Calculated properties

rev-vdW-DF2 predicts that α-WCl6 has a mean atomic volume of 25 A^3/atom. In experiments on WCl6 (R-3), the volume is 25.50 Å³/atom (diffraction).
HSE06+D3 predicts that FeSb2O4 in P42/mbc (remark: D3 may have made this false) has a mean atomic volume of 15 A^3/atom. Experimentally, it has a volume of 15.58 Å³/atom (diffraction).
vdW-DF-cx predicts that CsBi3Se5 in #62 has a mean atomic volume of 32 A^3/atom. As measured, it has a volume of 32.86 Å³/atom (293 K, diffraction).
SCAN predicts that NbSe3 in #11 has a mean atomic volume of 22 A^3/atom. Experiment gives it a volume of 21.24 Å³/atom (diffraction).
optB88-vdW gives Li(H2SeO3)(HSeO3) in #7 a mean atomic volume of 11 A^3/atom. In experiments on it, the volume is 10.77 Å³/atom (diffraction).
LAK predicts that YAB (YAl3(BO3)4) in R32 has a mean atomic volume of 9 A^3/atom. Experimentally, YAl3(BO3)4 (R32) has a volume of 9.03 Å³/atom (diffraction).
MS2 gives ThSi2-type BaGe2 a mean atomic volume of 28 A^3/atom. As measured, it has a volume of 27.76 Å³/atom (diffraction).
MS2 predicts that spinel CdCr2Se4 in Fd-3m has a mean atomic volume of 22 A^3/atom. In experiments on it, the volume is 22.12 Å³/atom (diffraction).
GGA-PBEsol predicts that Rb3Sb2Br9 in P-3m1 has a mean atomic volume of 36 A^3/atom. In experiments on Rb3Sb2Br9 (P-3m1), the volume is 37.89 Å³/atom (diffraction).
r²SCAN gives K4Ge(P2S6)2 in #15 a mean atomic volume of 27 A^3/atom. When it is measured, the volume is 25.91 Å³/atom (293 K, diffraction).
GGA-PBEsol gives B1 LiBr a mean atomic volume of 20 A^3/atom. Experimentally, it has a volume of 20.81 Å³/atom (diffraction).
revPBE predicts that FeOCl in #59 (remark: it relaxed far from the starting structure) has a mean atomic volume of 22 A^3/atom. Experiment gives FeOCl (Pmmn) a volume of 16.47 Å³/atom (diffraction).
RPBE predicts that Mn2O3 in Pbca has a mean atomic volume of 11 A^3/atom. In the lab, it shows a volume of 10.44 Å³/atom (diffraction).
PBE0 predicts that double perovskite Cs2TlAgBr6 has a mean atomic volume of 35 A^3/atom.
r²SCAN+rVV10 gives NiTa2O6 in P42/mnm a mean atomic volume of 11 A^3/atom. In the lab, it shows a volume of 11.33 Å³/atom (diffraction).
rev-vdW-DF2 gives FeGa3 in #136 a mean atomic volume of 16 A^3/atom. As measured, FeGa3 (P42/mnm) has a volume of 16.07 Å³/atom (diffraction).